Calculated properties

| compound | space group | case | experimental value | theory | remark | result |
|---|---|---|---|---|---|---|
| CrRb2F6 | Fm-3m | (001) biaxial strain, ε_∥ = +3%, ε_⊥ = 0 | - | DFT-PBE | - | spin polarisation near the Fermi level 100 %; largest local spin magnetic moment μ_spin 1.862 Bohr magnetons; energy difference ΔE with respect to the unstrained lattice 4.272 meV per atom; direction-averaged in-plane stress σ_ip (positive for tension) 1.126 GPa |
| hcp nickel | - | - | Ni (Fm-3m): ordered moment = 0.6 μB (for Ni, reduced to saturation at 0 K) | DFT-PBE | - | spin polarisation near the Fermi level -85.37 %; largest local spin magnetic moment μ_spin 0.659 Bohr magnetons |
| YTi4Cu3O12 | Im-3 | +0.8% uniaxial strain along [111] | - | DFT-PBE | doubtful: the average over energy may be far from the value at the Fermi level itself, and can even change the other way | spin polarisation near the Fermi level -74.04 % |
| vanadium diselenide (VSe2) | - | free-standing 2D crystal | - | DFT-PBEsol | - | spin polarisation near the Fermi level -8.94 %; average in-plane Young's modulus Y_2D 77.54 N/m |
| NbTa2VO8 | Pm | - | - | DFT-PBEsol | - | spin polarisation near the Fermi level 34.26 %; largest local spin magnetic moment μ_spin 1.451 Bohr magnetons |
| VWSe4 | - | sheet | - | DFT-PBE | doubtful | spin polarisation near the Fermi level -16.00 %; largest local spin magnetic moment μ_spin 0.288 Bohr magnetons |
| brucite-type H2CoO2 | - | biaxially strained by -1.5% in the (0001) plane | - | DFT-r2SCAN | - | spin polarisation near the Fermi level -100 %; largest local spin magnetic moment μ_spin 2.703 Bohr magnetons |
| SnVSe4 | - | free-standing 2D crystal, -1% uniaxial strain along the shortest lattice vector | - | DFT-PBEsol | doubtful | spin polarisation near the Fermi level 9.88 %; largest local spin magnetic moment μ_spin 0.284 Bohr magnetons |
| Li2FeO3 | C2/m | +2% biaxial strain in the (001) plane | - | vdW-DF | doubtful: the average over energy may be far from the value at the Fermi level itself, and can even change the other way | spin polarisation near the Fermi level -99.74 % |
| TiRuBa2O6 | P4/mmm | - | - | DFT-PBE | doubtful | spin polarisation near the Fermi level 18.34 %; largest local spin magnetic moment μ_spin 0.476 Bohr magnetons |
| RuCaO2Te | P4/mmm | - | - | DFT-PBE | doubtful | spin polarisation near the Fermi level 20.11 %; largest local spin magnetic moment μ_spin 0.356 Bohr magnetons |
| SnAuCe | P6_3mc | -1% strain applied along the [0001] axis | - | DFT-PBEsol | - | spin polarisation near the Fermi level 92.28 %; largest local spin magnetic moment μ_spin 0.854 Bohr magnetons; energy difference ΔE with respect to the unstrained lattice 0.395 meV per atom; σ (uniaxial, tension positive) -0.599 GPa |
| RuTiSr2O6 | P4/mmm | biaxially strained by -1.5% in the (001) plane | - | DFT-PBEsol | doubtful | spin polarisation near the Fermi level 22.06 %; largest local spin magnetic moment μ_spin 0.392 Bohr magnetons |
| VBiPb2O6 | P4/mmm | P = 6 GPa | - | DFT-r2SCAN | not the ground state | spin polarisation near the Fermi level 59.83 %; largest local spin magnetic moment μ_spin 0.827 Bohr magnetons |
| manganese disulfide (MnS2) | Pa-3 | - | MnS2 (pyrite, Pa-3): ordered moment = 5 μB (for Mn) | DFT-r2SCAN | - | spin polarisation near the Fermi level -86.36 %; largest local spin magnetic moment μ_spin 1.176 Bohr magnetons |
| MgCu3O4 | P-43m | - | - | DFT-PBE | doubtful | spin polarisation near the Fermi level -43.69 % |